Calculated properties

Calculations on In2AlAsSb2 in P3m1, No. 156 (in the unit cell of Ga2AlAsSb2) with LDA yield a DOS within ~0.2 eV of EF of 0.035 states/eV per atom. Calculations on CuIn2 in Amm2, No. 38 (at 1.5 gigapascals) with PBEsol yield a cell length a of 4.187 Å, a cell length b of 3.043 Å, a c of 19.71 Å, a theoretical density of 7.756 g/cc, a mean nearest-neighbour distance of 2.725 Å and a minimum first-shell distance around In of 2.594 Å. Calculations on ordered Hf0.25Ti0.75O2 in I-42m, No. 121 with PBEsol yield a theoretical density of 6.216 g/cc, a mean nearest-neighbour distance of 1.897 Å, a cell length a of 4.834 Å, a c of 10.29 Å and a ⟨d⟩ from the Ti site to its 4 NNs of 1.893 Å. Calculations on CeO in Fm-3m, No. 225 (under biaxial strain of -1.5% in the (111) plane, other dimensions fixed) with PBEsol yield an average vF of 2.078 10⁵ m/s, a total energy per atom referenced to zero strain of 8.864 meV atom⁻¹ and an average in-plane normal stress (+ tensile, − compressive) of -6.008 GPa. Calculations on HfTaCN in R3m, No. 160 (in the unit cell of HfZrCN) with r2SCAN yield a DOS within ~0.2 eV of EF of 0.315 states/eV per atom and an average vF of 7.085 10⁵ m/s. Calculations on CuPt-ordered Ga2AsSb in R3m (-2.25% biaxial strain in the (0001) plane, other dimensions held) with r2SCAN yield a mean nearest-neighbour distance of 2.476 Å, a minimum first-shell distance around Ga of 2.433 Å and a d_max from Ga to its first coordination shell of 2.632 Å. With SevenNet-0 (machine-learned potential), we obtain for Sr2PbTiO6 in P4mm, No. 99 (remark: doubtful: it relaxed to a cell whose proportions differ from the given one's by over 8%) an incompressibility of 72 GPa. Calculations on Al3V2As3 in R32, No. 155 (NM calculation) with RPBE yield a calculated E_gap of 0.00 eV. Calculations on KSc2AgS4 in P2/m, No. 10 (in the unit cell of KSc2AgSe4) with PBE yield a directional harmonic mean hole mass ⟨1/mh*⟩⁻¹ of 0.509 m_e. Calculations on K3Na3Cu6As4 in Cm with PET-OMat-S (machine-learned potential) yield a ΔEf of -0.28 eV per atom. Calculations on Zr3Si3N8 in R-3m, No. 166 with PBEsol yield a directional harmonic mean hole mass ⟨1/mh*⟩⁻¹ of 0.636 m_e. With revPBE, we obtain for YSc2InN4 in P4mm, No. 99 a directional harmonic mean hole mass ⟨1/mh*⟩⁻¹ of 0.395 m_e. Calculations on Cr2NbMoN4 in P3m1, No. 156 (under biaxial strain of +1.5% in the (0001) plane) with LDA yield a DOS within ~0.2 eV of EF of 0.515 states/eV per atom. Calculations on ordered Sc0.5Ga0.5N in P2/m, No. 10 (in the unit cell of ScInN2) with r2SCAN yield a calculated E_gap of 1.39 eV. With rSCAN, we obtain for TiNbN2 in P4/mmm (+2.4% biaxial strain in the (110) plane, other dimensions held) (remark: doubtful) an average vF of 7.090 10⁵ m/s. With r2SCAN, we obtain for Ti2TaVSi4 in Pmmm, No. 47 (uniaxially strained by +1.5% along [010], zero transverse strain) a mean nearest-neighbour distance of 2.541 Å, a minimum first-shell distance around Ta of 2.602 Å and a d_max from Ta to its first coordination shell of 2.936 Å. With PET-OMat-S (machine-learned potential), we obtain for NbWB4 in P-6m2, No. 187 a C44 of 214.5 GPa. With PBE, we obtain for Fe2PtNi9 in P4/mmm, No. 123 (-2% axial strain in the [100] direction) a volume per atom of 11.4 Å³/atom. With PBEsol, we obtain for LaBiGa2O6 in P-3m1, No. 164 a ΔEf of -2.10 eV per atom. In the lab, SiC (R3m) shows a volume of 10.33 Å³/atom (diffraction). With r2SCAN, we obtain for SiC in Cm a volume per atom of 10.5 Å³/atom. With PBEsol, we obtain for Ga2Al4SbAs5 in P3m1, No. 156 a ΔEf of -0.31 eV per atom. In the lab, ScAuSn (F-43m) shows a volume of 22.04 Å³/atom (diffraction). Calculations on half-Heusler ScAuSn in F-43m, No. 216 with r2SCAN yield a volume per atom of 22.5 Å³/atom. Calculations on NaKCoF4 in I4mm, No. 107 with vdW-DF (remark: doubtful: it includes the strain energy of another functional's geometry) yield a ΔEf of -2.57 eV per atom. Calculations on WOS in Cmmm with PBEsol yield a theoretical density of 9.096 g/cc, a mean nearest-neighbour distance of 2.118 Å, a cell length a of 6.914 Å, a cell length b of 8.405 Å, a c of 2.914 Å and an avg. 1NN shell distance (W site) of 2.042 Å.